Calculated properties

We ran DFT (PBE) on the (110) surface of chalcopyrite ZnGeP2 (I-42d) (7.8 Å film) and found that its valence band maximum below the vacuum level is 5.34 eV. We ran DFT (PBE) on the (010) facet of AsGaInP (Cm, #8) (t<sub>film</sub> = 4.1 Å) and found that its valence band maximum below the vacuum level is 5.18 eV. We ran r2SCAN meta-GGA on the (010) facet of Cd<sub>2</sub>Mg<sub>3</sub>Te<sub>6</sub>Zn (Cm, #8) (t<sub>film</sub> = 13.6 Å) and found that its valence band maximum below the vacuum level is 5.77 eV. When the (10-10) facet of wurtzite aluminum nitride (t<sub>film</sub> = 8.1 Å) is calculated with DFT (PBEsol), the valence band maximum below the vacuum level is 5.71 eV. In experiments on AlN (P63mc), the ionisation energy is 9.5 eV (air-exposed epitaxial film, unchanged after sputter and anneal, synchrotron ARUPS). When the (001) facet of Cd<sub>2</sub>IP<sub>3</sub> (C2/c, #15) (t<sub>film</sub> = 3.7 Å) is calculated with r2SCAN meta-GGA, the valence band maximum below the vacuum level is 4.97 eV. We ran DFT (PBEsol) on the (110) facet of cubic zinc telluride (t<sub>film</sub> = 4.4 Å) and found that its valence band maximum below the vacuum level is 5.42 eV. When it is measured, the ionisation energy is 5.76 eV ((110) face). We ran PW91 on the (11-20) facet of wurtzite magnesium selenide (P6<sub>3</sub>mc, #186) (t<sub>film</sub> = 10.5 Å) and found that its valence band maximum below the vacuum level is 6.31 eV. When the (100) facet of As<sub>2</sub>GaIn (Pmn2<sub>1</sub>, #31) (t<sub>film</sub> = 8.3 Å) is calculated with r2SCAN meta-GGA, the valence band maximum below the vacuum level is 5.38 eV. We ran PBE+D4 on the (11-20) surface of GaAlNP (P3m1) (7.0 Å film) and found that its valence band maximum below the vacuum level is 5.42 eV. We ran r2SCAN meta-GGA on the (0 1 0) surface plane of NaLi₂Sc₃N₃Cl₃ (Cm) (d_slab = 5.0 Å) and found that its valence band maximum below the vacuum level is 5.00 eV. We ran DFT (PBEsol) on the (001) facet of GeSi<sub>3</sub> (P2/m, #10) (6.8 Å slab, dangling bonds saturated with H) and found that its valence band maximum below the vacuum level is 4.61 eV. When a slab model of the (11-20) surface of AsPTa<sub>2</sub> (thickness ≈ 10 Å, Sb substituted for the outermost As) is calculated with DFT (PBEsol), the valence band maximum below the vacuum level is 4.44 eV.